Simulation summary

We ran HSE06+BSE on AlPS$_{4}$ (P222, No. 16) and found that its E$_{B}$ of the lowest-lying direct exciton is 1.166 eV and its n(589 nm) with excitonic effects is 2.198.
When LaHfPd$_{2}$Ga$_{2}$ (P-3m1, No. 164) is calculated with DFT-PBEsol (remark: without LO-TO splitting), the highest-frequency Γ mode without LO–TO splitting is 219 cm^-1.
We ran M06-2X on Al4P2AsSb (P3m1) (on the lattice of Ga4P2AsSb) and found that its calculated E$_{g}$ (direct) is 3.187 eV.
We ran DFT (r2SCAN) on TlAuI$_{2}$ (C2/m, No. 12) (-0.5% uniaxial deformation along [001]) and found that its calculated energy gap is 2.01 eV.
When ordered LaAl$_{0.5}$In$_{0.5}$O$_{3}$ (R-3, No. 148) is calculated with SevenNet-0 (machine-learned potential), the maximum zone-centre vibrational frequency of the computational cell is 668.3 cm^-1.
We ran HISS+SOC on VHfMoC$_{3}$ (P-3m1, No. 164) and found that its N(E) within ~0.4 eV of E$_{F}$ is 0.310 states/eV per atom.
We ran DFT (r2SCAN) on triclinic Mg$_{2}$V$_{2}$O$_{7}$ (+0.8% uniaxial deformation along [100]) and found that its static dielectric constant is 11.9. Measurements on unstrained Mg2V2O7 (P-1) find a static permittivity of 10.5 (polycrystal, microwave dielectric measurement).
We ran hybrid DFT (HSE06) on HfTa$_{2}$C$_{2}$ (Immm, No. 71) and found that its lowest Γ-point phonon frequency excluding acoustic modes (imaginary reported as negative) is 123.1 cm^-1.
When Ag$_{2}$Se (Pnma, No. 62) is calculated with DFT-PBEsol, the Debye temperature derived from elastic moduli is 180.4 K. When Ag2Se (P212121) is measured, the Debye temperature is 141 K (298 K).
We ran DFT-PBEsol on Mo$_{2}$Ni (I4/mcm, No. 140) (at the lattice parameters of Ta$_{2}$Ni) and found that its N(E) within ~0.2 eV of E$_{F}$ is 1.140 states/eV per atom.
We ran PET-OMat-S (machine-learned potential) on Al$_{5}$N$_{2}$PAs$_{2}$ (R3m, No. 160) and found that its V/N is 17.3 Å³/atom.
When InGa$_{3}$Al$_{2}$P$_{6}$ (C222, No. 21) is calculated with DFT (r2SCAN), the lowest Γ-point phonon frequency excluding acoustic modes (imaginary reported as negative) is 88.29 cm^-1, the isotropic average of the lattice thermal conductivity tensor at 300 K is 32.76 W/mK and the average κ$_{L}$ at 300 K (isotopically pure) is 33.22 W/mK.